Formula  Symmetry  Case  Functional  Remark  Result  expt.
RbAgSiH6  P312  -  r²SCAN  without LO-TO splitting  top optical phonon 1769 cm-1  -
trigonal CdPb5Se3Te3  P3m1, #156  under biaxial strain of -4.5% in the (11-20) plane  GLLB-SC  -  hole mass (harmonic mean over directions) 0.256 m_e  -
monoclinic C2HfTa3  C2/m, #12  -  PET-MAD-S 1.6 (machine-learned potential)  -  bulk modulus 216 GPa  -
tetragonal CrF6Nb  P4/mmm, #123  ferromagnetic order  r²SCAN  -  density of states within about 0.2 eV of the Fermi level 0.332 states/eV per atom; spin polarisation near the Fermi level -35.90 %; largest spin moment on one atom 3.126 μB  -
orthorhombic GeS  Pnma, #62  applied [010]–[001] shear of +5.4%  r2SCAN+rVV10  -  computed smallest direct gap 1.224 eV  unstrained GeS (Pnma): smallest direct gap 1.7 eV (single crystal, 20 K, photoreflectance)
rhombohedral GeSi7  R-3m, #166  under biaxial strain of +0.8% in the (0001) plane  r²SCAN  -  volume 22 Å³/atom  -
tetragonal CuIr3Si4Ti2  P-4m2, #115  constrained to the Zr2Ir3CuSi4 lattice  HSE06  -  density of states within about 0.2 eV of the Fermi level 0.365 states/eV per atom  -
rhombohedral Fe2Mn3Ni2Pt  R3m, #160  -  PET-OMat-S (machine-learned potential)  -  bulk modulus 127 GPa  -